Benchmark for rock-salt BaSe (Fm-3m)

Bulk modulus: calculated: r2SCAN0 39.7 GPa; optB88-vdW 39.3 GPa; rev-vdW-DF2 39 GPa; PET-MAD, Reuss's bound at 300 K, on a structure that the potential relaxed and DFT didn't 37.7 GPa; HSE06 38.1 GPa; PBE0 38.3 GPa; SCAN 39.6 GPa; LAK 39.2 GPa; RPBE 31.8 GPa; PBE 35.98 GPa; PET-OMat-S (machine-learned potential) 35.3 GPa; r2SCAN 38.7 GPa; PBE+SOC 37.65 GPa; PBEsol, Reuss's bound at 300 K, on the crystal relaxed again in that 38.4 GPa | measured: 43.4 GPa; 41.5 GPa; 39.6 GPa (298 K, isothermal); 36 GPa (NaCl type, mean cation polyhedral modulus, equals crystal's by symmetry)
Highest zone-center phonon (calculated without LO-TO splitting): calculated: r2SCAN-L 107 cm⁻¹; HSE06 105 cm⁻¹; PBEsol 107.7 cm⁻¹; r2SCAN0 109 cm⁻¹; PBE0 105 cm⁻¹; r2SCANh 108 cm⁻¹; PBE 99.94 cm⁻¹; vdW-DF-cx 110 cm⁻¹; r2SCAN 106.9 cm⁻¹; LDA 111.7 cm⁻¹; rVV10 108 cm⁻¹; PET-MAD-S 1.6+D3(BJ) (machine-learned potential) 113.3 cm⁻¹; MACE-MPA-0 (machine-learned potential) 105.6 cm⁻¹; PET-OMat, harmonic, on a structure that the potential relaxed and DFT didn't 99 cm⁻¹ | measured: 100 cm⁻¹ (infrared reflection TO mode)
Melting point: calculated: r2SCAN 2295 K; PBEsol 2073 K | measured: 2053 K (phase diagram); 1830 °C, or 2103 K
Direct gap: calculated: GW (G0W0@LDA) 3.12 eV; PBEsol 2.03 eV; B3LYP 3.50 eV; r2SCAN 2.59 eV; PBE 2.20 eV; GW (G0W0@r2SCAN) 3.80 eV; rVV10 2.07 eV; TASK 3.67 eV; GW (G0W0@PBE) 3.31 eV; LDA 1.90 eV; HSE06 3.04 eV; WC 2.03 eV; vdW-DF3-opt2 2.07 eV; PBE0 3.78 eV | measured: 3.66 eV (smallest direct gap, NaCl type, single crystal, 2 K, direct gap at X point)
Formation energy: calculated: AM05 -2.047 eV/atom; r2SCAN-L -2.298 eV/atom; PBE0 -2.327 eV/atom; r2SCAN+D3(BJ) -2.384 eV/atom; PBE+D3(BJ) -2.115 eV/atom; r2SCAN -2.389 eV/atom; BLYP -2.184 eV/atom; HSE06 -2.295 eV/atom; r2SCAN+D4 -2.386 eV/atom; PBE -2.082 eV/atom; PBEsol -2.072 eV/atom; LDA -2.096 eV/atom; SevenNet-0 (machine-learned potential) -2.108 eV/atom; r2SCAN+rVV10 -2.395 eV/atom | measured: -89 kcal/mol, or -1.93 eV/atom (formation enthalpy, 298.15 K); -378.7 kJ/mol, or -1.962 eV/atom (formation enthalpy, single crystal, 298.15 K, re-evaluated early data, solution calorimetry)
Band gap: calculated: WC 1.84 eV; HSE06 2.81 eV; r2SCAN+SOC 2.19 eV; r2SCAN 2.39 eV; GW (G0W0@r2SCAN) 3.30 eV; vdW-DF-C09 2.22 eV; vdW-DF2 2.05 eV; PW91 2.02 eV; PBE 1.97 eV; PBEsol+D3 1.73 eV; LDA 1.72 eV; mBJ 2.86 eV; GW (G0W0@PBE) 3.09 eV; PBE+D4 1.97 eV | measured: 3.7 eV; 3.42 eV (NaCl type, single crystal, 2 K, indirect, X conduction band to Γ valence band); 3.58 eV